DFT-PBE predicts that orthorhombic TiTa2NbO8 [Cmmm] has a cell volume per atom of 12 Å3/atom. mBJ predicts that trigonal Hg3S2Se [P3m1] has an electron effective mass m* of 0.05 mₑ. MACE-MPA-0 (machine-learned potential) predicts that trigonal MnVPAs [P3m1] (remark: without LO-TO splitting) has a highest optical phonon frequency at Γ of 324 cm⁻¹. PBEsol+SOC predicts that orthorhombic HfW2TiSi8 [Amm2] (on the lattice of HfZr2TiSi8) has a D(E) averaged from about 0.4 eV below to about 0.4 eV above E_F of 0.522 states/eV per atom. DFT-PBE predicts that YCo5 [P6/mmm] has a D(E) averaged from about 0.2 eV below to about 0.2 eV above E_F of 1.592 states/eV per atom, a DOS spin polarization near E_F of -79.36 % and a highest spin moment of any atom of 1.527 μ_B. Experiment gives it an ordered moment of 1.72 μB (for Co, polarized neutron diffraction). DFT-PBEsol predicts that orthorhombic CsSrBr3 (cesium strontium bromide) [Pnma] has a distance from Br to its farthest first-shell neighbor of 3.012 Å. DFT-PBE predicts that tetragonal Hf3TiO8 [I-42m] (on the lattice of Hf3ZrO8) has a theoretical energy band gap of 3.3 eV. DFT-r2SCAN gives cubic CaV2O6 (calcium metavanadate) [Fm-3m] a theoretical lowest direct band-gap energy E_dir of 0.187 eV. DFT-r2SCAN predicts that orthorhombic Al3B5N8 [Pmm2] has a theoretical lowest direct band-gap energy E_dir of 3.990 eV. PBE+D3(BJ) gives monoclinic HfPtSe4 [P2/m] (-1% biaxial strain in the (100) plane) a cell volume per atom of 22 Å3/atom. DFT-PBE predicts that hexagonal Ti12Pb2TlSn [P-6m2] has a theoretical energy band gap of 0.0 eV. WC gives cubic Mg2PtPd [Fm-3m] a D(E) averaged from about 0.2 eV below to about 0.2 eV above E_F of 0.367 states/eV per atom and a mean Fermi speed of 7.745 10⁵ m/s.